Simulation summary

When CdHg3Se4 (space group I-42m) is calculated with PET-OMat-S (machine-learned potential), the bulk modulus is 41 GPa.
We ran HSE06 on the AlInO3 (11-20) surface (space group R3c) (thickness t = 10.3 Å) and found that its surface energy is 1.39 J/m2.
We ran HSE06 on the AgAuGaSc (110) surface (space group F-43m) (thickness t = 4.6 Å) and found that its density of states within about 0.2 eV of the Fermi level is 0.361 states/eV per atom.
When Co2CuNbTa2 (space group I4/mmm) is calculated with HSE06 (remark: doubtful: the cells may differ in a second way, such as a distortion that only some of them made, so their differences needn't come from the stated change), the volume is 14.2 Å³/atom.
We ran HSE06 on GeO4Sn (space group I4_1md) and found that its theoretical band gap is 3.15 eV.
We ran MACE-MPA-0 (machine-learned potential) on Ga6GePd8Sn (space group R3) and found that its energy of formation is -0.61 eV/atom.
We ran PET-OMat-S+D3(BJ) (machine-learned potential) on the neutral cadmium vacancy (V_Cd) (site 7 of 7) in Cd7Se6Te (space group R3m) (supercell size: 42 atoms, reference: pure elements) and found that its defect formation energy is 3.02 eV.
When W substituting for Al (4-fold site) in Ca2Al2O5 (space group Ima2) (1 in 8) is calculated with r²SCAN (remark: doubtful: two programs disagree under PBEsol), the largest spin moment on one atom is 0.400 μB.
We ran r2SCAN+SOC on a neutral zirconium self-interstitial (Zr_i) in HfScZr6 (space group P-6m2) (supercell size: 24 atoms, reference: pure elements) (remark: doubtful: it includes the strain energy of another functional's geometry) and found that its defect formation energy is 2.92 eV.
When the La4Sc (101) surface (space group I4/mmm) (thickness t = 7.2 Å) is calculated with LDA (remark: doubtful: it includes the strain energy of another functional's geometry), the surface energy is 1.05 J/m2.
When CGe3Y5 (space group P6_3/mcm) is calculated with PBEsol, the density of states within about 0.4 eV of the Fermi level is 0.580 states/eV per atom.
When the neutral antimony vacancy (V_Sb) (site 3 of 4) in Pd4Sb4Zr3 (space group P1) (calculated in a cell of 33 atoms) is calculated with HSE06, the density of states within about 0.4 eV of the Fermi level is 0.267 states/eV per atom.
When 1T-Se2W is calculated with rVV10, the volume is 21.6 Å³/atom. In experiments on Se2W (P63/mmc), the volume is 20.26 Å³/atom (diffraction).
We ran r²SCAN on Pd3Pt (space group I4/mmm) and found that its density of states within about 0.4 eV of the Fermi level is 1.619 states/eV per atom.
When the (100) surface of FeTi2Si2 (space group P4/mbm) (12.0 Å film) is calculated with r²SCAN (remark: doubtful), the net moment is 0.32 μB/atom.
When the BaClNSr (11-20) surface (space group R3m) (thickness t = 11.8 Å) is calculated with HSE06, the ionization energy is 2.82 eV.